Calculated properties

Within DFT-r2SCAN, Pt3Ga5Sn in P3m1 is found to have a D_calc of 10.61 g/cm³, a ΔE vs. competing phases of 9 meV per atom, a cohesion energy of 4.42 eV per atom and a DOS at E_F of 0.38 per eV per atom.

Within r2SCAN+rVV10, KCrOsO6 in Imma is found to have an average volume per atom of 13 Å³/atom.

Within DFT-r2SCAN, quaternary Heusler MnCoNiGa is found to have a magnetic moment per atom of 1.3 μB per atom. When MnCoNiGa (F-43m) is measured, the saturation moment per atom is 1.117 μB (5 K, SQUID magnetometry).

MnF in Pnma was studied in DFT-PBE, where its calculated minimum direct band gap equals 0.72 eV.

Within r2SCAN with independent particles and HSE06's gap, where absorption reaches 1 per μm, Pa2O4S in R-3m, #166 (gap: HSE06, wavelength: 589, thickness: 500) (remark: by direct transitions alone, 0.19 eV above the indirect gap) is found to have an optical absorption edge taken at α = 1 μm⁻¹ of 2.56 eV.

B2 IrAl was studied in DFT-r2SCAN, where its D_calc equals 13.58 g/cm³, its cohesion energy equals 6.40 eV per atom and its DOS at E_F equals 0.18 per eV per atom. Measurements on it find a density of 13.709 g/cm³ (X-ray).

Within DFT-r2SCAN, Mn6ZnGaC2 in Fm-3m is found to have a heat of formation of -0.1 eV per atom.

Cu2Mn3O8 in C2/m, #12 was studied in PBE+U, where its D_calc equals 5.07 g/cm³ and its DOS at E_F equals 0.44 per eV per atom. In experiments on it, the density is 5.23 g/cm³ (monoclinic, single crystal, directly measured density, not X-ray).

CaO6 in Ccce, #68 was studied in DFT-r2SCAN, where its calculated bandgap equals 1.7 eV.

Within DFT-HSE06, TlBiSe2 in R-3m, #166 is found to have a calculated bandgap of 0.6 eV.

Within DFT-r2SCAN, Cs2MgF4 in I4/mmm, #139 is found to have a magnetic moment per atom of 0.0 μB per atom.

BaCrReO6 in F-43m, #216 was studied in r2SCAN+U, where its saturation magnetization equals 0.00 T.